Computed values

Experimentally, MgY (Pm-3m) has a volume of 27.37 Å³/atom (diffraction).
Task: estimate the r2SCAN result for B2 MgY.
Answer: V/N 27.8 A^3/atom

Measurements on Au (Fm-3m) at ambient pressure find a volume of 16.96 Å³/atom (diffraction).
Q: What does PBE give for Au (Fm-3m) (at 4.5 GPa)?
A: The V/N is 17.4 A^3/atom.

Task: estimate the Stillinger-Weber (force field) result for CdHgS₂ (P3m1).
Answer: V/N 25.0 A^3/atom

Experiment gives unstrained BN (F-43m) a volume of 5.91 Å³/atom (diffraction).
Task: estimate the PET-MAD-S 1.6 (machine-learned potential) result for BN (F-43m) (-1% biaxial strain in the (110) plane).
Answer: V/N 5.8 A^3/atom

In the lab, unstrained LiAlSi (F-43m) shows a volume of 17.38 Å³/atom (diffraction).
Q: What does MACE-MPA-0 (machine-learned potential) give for half-Heusler LiAlSi (-1% biaxial strain in the (110) plane)?
A: The V/N is 17.0 A^3/atom.

Q: What does PBEsol give for TiVC₂ (P4/mmm)?
A: The V/N is 9.3 A^3/atom.

As measured, Ti (P63/mmc) has a volume of 17.66 Å³/atom (diffraction).
Q: What does PBE give for Ti (P6/mmm)?
A: The V/N is 17.1 A^3/atom.

Task: estimate the LDA result for half-Heusler MgNiSb (F-43m).
Answer: V/N 17.5 A^3/atom